Simulation summary

Experimentally, ZnO (hexagonal, P63mc) has a band gap of 3.35 eV. At the LDA level, ZnO in P42/mnm shows a calculated smallest direct gap of 0.723 eV.
At the GLLB-SC level, ordered Mg0.5Zn0.5Se in P63mc shows a calculated smallest direct gap of 2.776 eV.
At the r2SCAN level, InGaPAs in Pmm2 shows a calculated smallest direct gap of 0.516 eV.
At the r²SCANh level, ordered Ga0.5Al0.5Sb in Cm shows a calculated smallest direct gap of 1.028 eV.
At the r2SCAN level, MgZnHf2O6 in R3 shows a calculated smallest direct gap of 4.964 eV.
Measurements on unstrained W0.5Mo0.5S2 (alloy, 2H, P63/mmc) find a smallest direct gap of 1.94 eV (80 K, reflectance spectroscopy). According to GW (G0W0@PBE), ordered W0.5Mo0.5S2 in Pm (+0.5% biaxial strain in the (001) plane) has a calculated smallest direct gap of 2.057 eV.
According to PBE0, AlB3P4 in P-43m has a calculated smallest direct gap of 2.589 eV.
In experiments on MgZnO2 (alloy, P63mc), the band gap is 4.5 eV (film). At the PBEsol level, MgZnO2 in R-3m shows a calculated smallest direct gap of 2.880 eV.